First-principles data

triclinic ZnGa2S2TeSe (P1) by HSE => calculated band gap 2.50 eV
tetragonal Pt5ZnSi (P4/mmm) by HSE => calculated band gap 0.00 eV
tetragonal Ti4RuAu (P4/mmm), uniaxial strain ∥ [001]: +2.4% by GGA-PBEsol => calculated band gap 0.00 eV
RuNi2Al3 (P-3m1) by HSE => calculated band gap 0.00 eV
cubic Be5Fe (F-43m), AFM, alternating (001) planes by PBEsol+SOC => calculated band gap 0.00 eV
B2 FeAl, +3% shear deformation between [001] and [110] by LDA => calculated band gap 0.00 eV; vs experiment: unstrained FeAl (Pm-3m): band gap = 0 eV (metallic, no gap)
monoclinic HfW2N3 (P2_1/m) by mBEEF => calculated band gap 0.00 eV
Zr2TeSe (P-6m2) by GGA-PBEsol => calculated band gap 0.00 eV
ScAgSe2 (P-421m) by MS-B86bl => calculated band gap 0.79 eV
La3In3ZrTe8 (R-3m) by AM05 => calculated band gap 0.00 eV
orthorhombic BN (Fmm2), +4.5% shear deformation between [100] and [010] by N12-SX => calculated band gap 4.74 eV; vs experiment: unstrained BN (hexagonal, P63/mmc): band gap = 6.0 eV (direct)
Ca2Sc3GaB4O14 (R3), on the lattice of Ca2Al3GaB4O14 by r²SCAN => calculated band gap 5.31 eV
PtNiAl2 (I-4m2) by HSE => calculated band gap 0.00 eV
B2 CoGa by WC => calculated band gap 0.00 eV
tetragonal Mg2HfPb (P4/mmm) by HISS => calculated band gap 0.00 eV
AlIn3Br12 (C2), +2.4% biaxial strain in the (100) plane, other dimensions held by sX-LDA => calculated band gap 3.37 eV
AcRuCoO6 (P312), -1% biaxial strain in the (10-10) plane by r²SCAN => calculated band gap 0.00 eV
C8H2F4O4 (C2/m) by HSE06+D3(BJ) => calculated band gap 5.25 eV
H3PO4 (Cm), at 4 GPa by DD-RSH-CAM => calculated band gap 11.03 eV
TaN (P-62m), +1% uniaxial strain along [1-100] by HSE => calculated band gap 0.00 eV; vs experiment: unstrained TaN (ε, hexagonal, P-62m): band gap = 0 eV (a metal, no gap)
orthorhombic ordered MgSb0.5As1.5 (Cmc2_1) by M08-HX => calculated band gap 3.09 eV
hexagonal ordered YAs0.5Sb0.5 (P6_3/mmc) by HSE => calculated band gap 0.00 eV
monoclinic Fe5Ga (C2/m), spin-polarized, FM by HSE => calculated band gap 0.00 eV
trigonal CdZn5Se4Te2 (P31m) by vdW-DF3-opt2 => calculated band gap 0.70 eV
CsCl-type TiRu, uniaxial strain ∥ [111]: +0.75% by GGA-PBEsol => calculated band gap 0.00 eV; vs experiment: unstrained TiRu (B2, Pm-3m): band gap = 0 eV (a metal, no gap)
cubic Ba2ScBiO6 (Fm-3m) by HSE => calculated band gap 3.42 eV
trigonal W2SnS6 (P3m1), -3% (0001) biaxial strain by LDA => calculated band gap 0.00 eV
tetragonal Mn2FeNi2CoAl2 (P-4m2), lattice parameters set to Mn2FeIr2CoAl2 values by AM05 => calculated band gap 0.00 eV
orthorhombic Cd4MgHgSe4Te2 (Pmm2), at p = 3 GPa by mTASK => calculated band gap 1.66 eV
monoclinic Ta4V3CrFe4 (P2/m) by HSE => calculated band gap 0.00 eV
B2 RuAl, -0.8% (110) biaxial strain by LDA => calculated band gap 0.00 eV; vs experiment: unstrained RuAl (Pm-3m): band gap = 0 eV (metallic, no gap)
rhombohedral BaTiF6 (R-3m) by HSE => calculated band gap 6.62 eV